Crystal  Symmetry  System  observed  Functional  Remark  Calculated Eg (direct) [eV]
filled skutterudite CeFe4P12  -  -  band gap = 0.13 eV (filled skutterudite, single crystal, fit to activated behaviour)  HSE06  -  1.553
Ge3HfF10  Pmmm  on the lattice of Sn3HfF10  -  PBEsol  -  2.437
VCoSi  F-43m  biaxially strained by +3% in the (001) plane, cell otherwise fixed  -  HSEsol  -  1.757
W2MoO9  Cmmm  -  -  PBE0@PBE  -  3.160
SnSi3C4  P3m1  (0001)-plane biaxial strain: +2%  -  GW (G₀W₀@PBE)  -  3.400
BaAl2ZrO6  P4/mmm  -  -  PBE0@PBE  -  4.793
Al2AsSb  P-4m2  +2% [110] uniaxial strain  -  PBEsol  -  0.573
ZnSn3O4  I4mm  -  -  HSEsol  doubtful: the k-points may have missed a band edge, or a crossing of bands  2.540
Pb3LaTa3O12  R3m  -1% uniaxial strain along [0001]  -  PBE  -  3.030
YGaAl2N4  P3m1  -  -  GW (G₀W₀@PBE)  -  3.298
AlInN2  P-4m2  -  Al0.5In0.5N (alloy, wurtzite, P63mc): optical gap = 2.56 eV (film, sputtered on sapphire, degenerate n-type 10^20-10^21 cm-3, Burstein-Moss shifted)  PW91  -  1.041
wurtzite AlN  P63mc  +1.6% biaxial strain in the (10-10) plane, other dimensions held  unstrained AlN (adamantine, P63mc): band gap = 6.2 eV (300 K)  LDA  -  3.938
SnGeC2  Cm  -  -  HSE06@PBE  -  2.814
Sn2GeSiO8  Cmmm  -  -  PBE0@PBE  -  4.007
SnSiO4  Cmmm  (001)-plane biaxial strain: +2%  -  HSE06@PBE  -  3.705
Pb2SnO3  P21/m  -  -  LDA (VWN)  -  1.783
Ga3AlO6  R3  -1% biaxial strain in the (0001) plane  Al0.5Ga1.5O3 (alloy, monoclinic beta, C2/m): band gap = 5.15 eV (film, XPS energy loss onset)  HSE06@PBE  -  4.959
ilmenite CdSnO3  R-3  -  band gap = 3.07 eV (ilmenite)  PBE0@PBE  -  3.468
Sn2ZrTiO6  P4mm  -  -  HSE06  doubtful: the step to a band edge, which was taken from another method's bands, may not hold here  3.630
BiScAl2O6  I-42m  at 8 GPa  -  LDA  -  2.428
Mg2Zn3Cd3O8  Pm  -  -  HSE06  -  2.078
HfZr3O8  Cmmm  -  -  r2SCAN  -  3.950
PbLa2TiO6  R-3  -  -  r²SCAN+rVV10  -  2.499
LiInPCl  R3m  -  -  PBE+D3  -  1.480